Computed values

When Li2BaMnV2O8 (P-3) is calculated with DFT-HSE06, the lattice constant a is 5.265 Å and the lattice constant c is 7.297 Å. Experiment gives Li2BaMnV2O8 (P-3) a = 5.289, c = 7.303 Å (293 K, diffraction).

We ran DFT-r2SCAN on F_O in La5Si3O (Fmmm) (1 in 4) (remark: doubtful: the cells may differ in a second way, such as a distortion that only some of them made, so their differences needn't come from the stated change) and found that its lattice constant a is 11.45 Å, its lattice constant b is 11.47 Å and its lattice constant c is 14.32 Å.

When Al4NP3 (R3m) is calculated with DFT-PBEsol, the lattice constant a is 3.679 Å, the lattice constant c is 36.40 Å, the density is 2.509 g/cm³, the mean distance to the nearest neighbour is 2.186 Å and the shortest distance between two atoms is 1.892 Å.

When Cd_Zr (6-fold site) in Zr3AlC2 MAX phase (1 in 18) is calculated with DFT-r2SCAN, the lattice constant a is 3.345 Å, the lattice constant c is 19.96 Å, the mean distance from the doped site to its 6 nearest neighbours is 2.521 Å and the change in volume per atom is 0.723 %.

We ran DFT-r2SCAN on lithium aluminium oxide (R3m) and found that its lattice constant a is 3.017 Å, its lattice constant c is 15.24 Å, its density is 2.733 g/cm³, its mean distance to the nearest neighbour is 1.765 Å and its mean distance from Al to its 4 nearest neighbours is 1.809 Å. When LiAlO2 (phase not stated) is measured, the density is 2.554 g/cm³.

When Cr_Zn in chalcopyrite-type zinc germanium diphosphide (1 in 8) is calculated with DFT-r2SCAN, the lattice constant a is 5.458 Å, the lattice constant c is 10.72 Å, the mean distance from the doped site to its 4 nearest neighbours is 2.377 Å and the change in volume per atom is 0.477 %.

When Co_Fe (next to 8 Fe and 4 Ni) in MnFe6Pt2Ni (P4mm) (16.7% Co) is calculated with DFT-PBEsol, the lattice constant a is 2.660 Å, the lattice constant c is 16.70 Å, the mean distance from the doped site to its 12 nearest neighbours is 2.495 Å and the change in volume per atom is -0.608 %.

When Cu_Ni (next to 5 Ge, 3 Ni, 1 Pd and 1 Si) in Pd4Ni4Ge5Si3 (Pm) (1 in 8) is calculated with DFT-r2SCAN, the lattice constant a is 8.157 Å, the lattice constant b is 3.479 Å, the lattice constant c is 8.148 Å, the mean distance from the doped site to its 10 nearest neighbours is 2.632 Å and the change in volume per atom is 0.827 %.

When Co substituting for Ni in WRu2Ni (P4/mmm) (1 in 8) is calculated with DFT-r2SCAN, the lattice constant a is 3.810 Å, the lattice constant c is 3.660 Å, the mean distance from the doped site to its 12 nearest neighbours is 2.652 Å and the change in volume per atom is -0.083 %.

We ran DFT-r2SCAN on S_Ge (next to 4 Sn) in ordered Si0.5Ge0.2Sn0.3 (Imm2) (1 in 6) and found that its lattice constant a is 4.017 Å, its lattice constant b is 4.076 Å, its lattice constant c is 30.09 Å, its mean distance from the doped site to its 4 nearest neighbours is 2.728 Å and its change in volume per atom is -0.464 %.

When In_Mg in MgSc2Au4Al (R-3m) (1 in 4) is calculated with DFT-r2SCAN, the lattice constant a is 4.681 Å, the lattice constant c is 22.84 Å, the mean distance from the doped site to its 8 nearest neighbours is 2.966 Å and the change in volume per atom is 0.526 %.

We ran DFT-r2SCAN on Hg_In (9-fold site) in Sr2In3 (C2/m) (1 in 18) and found that its lattice constant a is 11.10 Å, its lattice constant b is 11.21 Å, its lattice constant c is 5.211 Å, its mean distance from the doped site to its 9 nearest neighbours is 3.340 Å and its change in volume per atom is -0.277 %.